Calculated properties

Crystal	Space group	System	Theory	Remark	Result	experiment
SrPbMo2O8	I-4	uniaxial [001] strain of -1.6%	RS-DDH	-	calculated min. direct gap 5.268 eV	-
Mn5B2	C2/c	uniaxial [010] strain of +1%	HSE	doubtful: the result may owe much to the strain of another method's geometry	density of electronic states g(E) within roughly 0.4 eV on either side of the Fermi level 0.312 states/eV per atom; spin polarization ratio near the Fermi energy -17.94 %; maximum spin magnetic moment on a single atom 3.164 μ_B	-
HgVF5	C2/c	-	PBE+U	-	lattice parameter along the a axis 9.212 angstrom; lattice parameter b 6.735 angstrom; unit-cell parameter c 7.896 angstrom; ∠(a, c) of the conventional cell 115.7 deg	-
Sr3HfMn2O9	P-3m1	-	TASK	-	directionally averaged hole effective mass (harmonic mean) 1.315 m₀; maximum spin magnetic moment on a single atom 2.981 μ_B	-
MnFe	Cmmm	-1.2% biaxial strain in the (010) plane	r²SCAN	doubtful: it relaxed to a cell whose proportions differ from the given one's by over 8%	total magnetic moment per atom 3.19 μB per atom	-
BaTiAs2O8	P-3	-	GGA-PBEsol	-	lattice parameter along the a axis 5.120 angstrom; unit-cell parameter c 7.595 angstrom; crystallographic density D_x 4.460 g cm⁻³; ⟨d_NN⟩ 1.831 angstrom	-
Mg3Y3AuSi2	P-62m	-	GGA-PBEsol	-	B_0 79 GPa	-
KGaSe2	I-42d	-	HSE	-	calculated min. direct gap 2.785 eV; directionally averaged hole effective mass (harmonic mean) 0.629 m₀	-
perovskite SrBiO3	-	-	HSE	-	lattice parameter along the a axis 5.942 angstrom; lattice parameter b 6.113 angstrom; unit-cell parameter c 10.35 angstrom; crystallographic density D_x 7.423 g cm⁻³; ⟨d_NN⟩ 2.211 angstrom; ∠(a, c) of the conventional cell 124.9 deg	a = 5.948 Å (diffraction refinement in P21/n, on the paper's own axes)
Sn4CSi3	Amm2	-0.5% biaxial strain in the (001) plane	HSE	-	calculated energy band gap 0.00 eV	-
BaMn2Ge2	I4/mmm	biaxially strained by +1% in the (001) plane	r²SCAN	-	total magnetic moment per atom 1.22 μB per atom	-
Ca2AlCrF10	P-1	pressurized to 6 GPa	HSE03	-	total magnetic moment per atom 0.21 μB per atom	-